DFT results

Pb3SiO8 (Immm, No. 71), (1 2 1) face by r2SCAN -> surface energy 0.6 J/m2
AgMg2AlS4 (I-42m, No. 121) by HSE06 -> theoretical band gap 3.5 eV
BaAs2P (C2/m, No. 12) by G0W0 with spin-orbit coupling -> theoretical band gap 1.1 eV
wurtz-kesterite Ag2ZnSiS4, gap: HSE06, wavelength: 589, thickness: 500 by r2SCAN+rVV10 with independent particles and HSE06's gap, at 589 nm -> refractive index at 589 nm, if that lies below the direct gap 2.49, birefringence at 589 nm, if that lies below the direct gap 0.059
GdAlO3 perovskite (Pnma) by HSE06 -> theoretical least direct gap 6.83 eV; vs measured: optical gap 7.08 eV (host exciton energy)
Ba5Nb3O13 (P6_3/m, No. 176) by r2SCAN -> density 4.81 g/cm³, energy above competing phases 70 meV/atom, cohesive energy 6.20 eV/atom
Ba3Mn2O8 (R-3m, No. 166), (01-18) face by r2SCAN -> surface energy 0.6 J/m2
KGd2AgS4 (Cmcm, No. 63) by r2SCAN (remark: without scattering by spins) -> lattice thermal conductivity along a at 300 K by the Boltzmann equation in r2SCAN 2.52 W/(m K), lattice thermal conductivity along b at 300 K by the Boltzmann equation in r2SCAN 1.47 W/(m K), lattice thermal conductivity along c at 300 K by the Boltzmann equation in r2SCAN 1.54 W/(m K), mean lattice thermal conductivity with one isotope of each element at 300 K by the Boltzmann equation in r2SCAN 1.85 W/(m K), lattice thermal conductivity in its best direction at 300 K by the Boltzmann equation in r2SCAN 2.52 W/(m K)
BaSF (C2/m, No. 12) by r2SCAN -> shear modulus 23 GPa, Young's modulus 60 GPa
Ce11O20 (P-1), (20-1) surface by r2SCAN -> surface energy 0.8 J/m2
Er2SiO5 (P2_1/c, No. 14) by r2SCAN -> energy of formation -3.7 eV/atom
Cu8As (I4/mmm, No. 139) by the RPA on formation and cohesion (on r2SCAN's orbitals) (remark: from grey As) -> formation energy by the RPA 0.00 eV per atom
BaIn2O4 (P6_3, No. 173) by r2SCAN -> energy of formation -2.0 eV/atom
Ba3Ru2O7 (I4/mmm) by r2SCAN -> shear modulus 68 GPa, Young's modulus 175 GPa
spinel ZnGa2O4 (Fd-3m) by r2SCAN -> theoretical least direct gap 3.41 eV
CdZn2S3 (Cmc2_1, No. 36) by HSE06 -> volume 22 Å³/atom